DFT results

SevenNet-0 (machine-learned potential) predicts that LaLuO₃ (space group P3m1) (-1.6% (0001) biaxial strain) (remark: without LO-TO splitting) has a highest optical phonon frequency at Γ of 519 cm⁻¹.

PBEsol predicts that LaScP (space group I4/mmm) (remark: without LO-TO splitting) has a highest optical phonon frequency at Γ of 273 cm⁻¹.

PET-OMat-S (machine-learned potential) predicts that Al₃AsSb₂ (space group Imm2) (+2.4% (001) biaxial strain) (remark: without LO-TO splitting) has a highest optical phonon frequency at Γ of 322 cm⁻¹.

PBEsol predicts that BC₂As (space group Pmm2) (remark: without LO-TO splitting) has a highest optical phonon frequency at Γ of 966 cm⁻¹.

PET-MAD-S 1.6+D3(BJ) (machine-learned potential) predicts that wurtzite CdS (space group P6₃mc) (remark: without LO-TO splitting) has a highest optical phonon frequency at Γ of 306 cm⁻¹. When CdS (F-43m) is measured, the highest zone-centre phonon is 246 cm⁻¹ (film, 4.1 nm, 100 K, in situ resonant Raman).

AM05 predicts that SnFCl (space group P4/nmm) (using the PbFCl cell parameters) (remark: without LO-TO splitting) has a highest optical phonon frequency at Γ of 283 cm⁻¹.

SevenNet-l3i5 (machine-learned potential) predicts that Sc2Co2N3Cl3 (space group P-6m2) (remark: not the ground state; without LO-TO splitting) has a highest optical phonon frequency at Γ of 722 cm⁻¹.

WC predicts that Nb₃V₃Sn₂ (space group R32) (remark: without LO-TO splitting) has a highest optical phonon frequency at Γ of 237 cm⁻¹.

SevenNet-0 (machine-learned potential) predicts that a sheet of TiSe₂ (using the TiS₂ cell parameters) (remark: without LO-TO splitting) has a highest optical phonon frequency at Γ of 324 cm⁻¹.

PBE predicts that In₂AlP₂As (space group P3m1) (pressurized to 2 GPa) (remark: without LO-TO splitting) has a highest optical phonon frequency at Γ of 426 cm⁻¹.

PBE gives AgCd (space group Fd3̄m) (remark: without LO-TO splitting) a highest optical phonon frequency at Γ of 143 cm⁻¹.

SevenNet-l3i5+D3(BJ) (machine-learned potential) gives YScF₆ (space group P3̄m1) (remark: without LO-TO splitting) a highest optical phonon frequency at Γ of 592 cm⁻¹.

MACE-MPA-0 (machine-learned potential) predicts that SiGe (space group Pmma) (+1.2% (100) biaxial strain) (remark: without LO-TO splitting) has a highest optical phonon frequency at Γ of 404 cm⁻¹. As measured, Si0.5Ge0.5 (diamond-type random alloy, Fd-3m) has a highest zone-centre phonon of 490 cm⁻¹ (film, 300 K, Raman scattering).

PBEsol gives beta-Si₃N₄ (space group P6₃/m) (+2.4% (0001) biaxial strain) (remark: without LO-TO splitting) a highest optical phonon frequency at Γ of 997 cm⁻¹. In experiments on unstrained Si3N4 (P63/m), the highest zone-centre phonon is 1047 cm⁻¹ (Raman).

PBE predicts that HgZnTe2 (space group R3m) (-1.2% biaxial strain in the (0001) plane) (remark: without LO-TO splitting) has a highest optical phonon frequency at Γ of 173 cm⁻¹.

MACE-MPA-0 (machine-learned potential) gives ScRh₅ (space group P6/mmm) (remark: without LO-TO splitting) a highest optical phonon frequency at Γ of 257 cm⁻¹.